1. Ba2FePtO6 in Fm-3m, -0.8% biaxial strain in the (110) plane: DFT (PBEsol) mean atomic volume 12.5 A^3/atom
2. SnGe2SSe5 in Cm, +1.6% biaxial strain in the (001) plane: rev-vdW-DF2 strain-induced change in total energy 4.620 meV/atom, direction-averaged in-plane stress σ_ip (positive for tension) 1.924 GPa
3. Bi2O2Se in I4/mmm, -2.4% uniaxial strain along [100], other dimensions held: HLE17 harmonic mean of the directional hole effective masses 0.547 m_e; vs expt.: unstrained Bi2O2Se (I4/mmm): hole mass 2.41 m_e (single crystal, longitudinal, ARPES)
4. BaPdSb2 in Cmcm: TM computed band gap 0.00 eV
5. BaV2O5 in C2/m: DFT (PBEsol) (remark: doubtful) enthalpy of formation -2.69 eV per atom
6. LiLu2NbO6 in P21/c: HSE06 hybrid DFT cell parameter a 5.255 Å, b-axis length 5.505 Å, c-axis length 9.433 Å, volumetric mass density 7.751 g cm⁻³, average nearest-neighbor distance 2.021 Å, β (conventional cell) 121.0 deg
7. In3BNAs3 in Cm: PET-MAD-S 1.6 (machine-learned potential) mean atomic volume 21.3 A^3/atom
8. Cu6CoNi in P-6m2: DFT (PBEsol) enthalpy of formation 0.05 eV per atom